| Crystal | Space group | measured | Method | V/N [Å^3/atom] |
|---|---|---|---|---|
| V4GaC3 | P63/mmc | - | r2SCAN meta-GGA | 10.3 |
| Mn6FeCo | No. 123 | - | r2SCAN meta-GGA | 12.7 |
| SrZrSi2O7 | No. 14 | volume 13.28 Å³/atom (295 K, diffraction) | r2SCAN meta-GGA | 13.4 |
| Zr4Zn2O | C2/m | - | r2SCAN meta-GGA | 17.5 |
| AgAlTe2 | No. 115 | AgAlTe2 (I-42d): volume 29.31 Å³/atom (diffraction) | r2SCAN meta-GGA | 30.7 |
| bütschliite K2Ca(CO3)2 | - | volume 13.83 Å³/atom (diffraction) | rev-vdW-DF2 | 13.7 |
| CuGePS | Pca21 | - | r2SCAN+rVV10 | 18.5 |
| half-Heusler LaPdBi | - | - | HSE06 hybrid DFT | 27.5 |